DFT results

compound, symmetry, system, experiment, method, remark, result
Ge₃SiO₈, No. 148, -, -, PBEsol, -, ε(0) 19.1
Tm, No. 194, -, volume = 30.10 Å³/atom (diffraction), PBE, -, volume per atom 34.2 Å³/atom
Sb₄Se₃SI₄, No. 6, "ε_[100] = +2%, uniaxial", -, LDA, -, theoretical bandgap energy 1.18 eV
ScCu₂GaO₄, No. 164, +1.5% isotropic strain within the (0001) plane, -, r2SCAN, without LO-TO splitting, highest phonon wavenumber at q = 0 (without LO–TO splitting) 748 cm^-1
Ga₇Sb₆As, No. 160, -, -, PET-OMAD-S (machine-learned potential), -, minimum optical phonon frequency ω_min at the Γ point (imaginary modes negative) 24.97 cm^-1
ReNiAs, No. 216, -, -, PBEsol, "doubtful: differences from other cells or methods may come from unequal k-meshes, smearings or other settings", minimum optical phonon frequency ω_min at the Γ point (imaginary modes negative) 118.2 cm^-1
K₂NaBiF₆, No. 123, -, -, revTPSS, -, theoretical minimum direct band gap 3.457 eV
SrV₄O₁₀, No. 2, -, -, PBE+U, -, lattice parameter a 6.290 angstrom; b 7.476 angstrom; unit cell dimension c 9.060 angstrom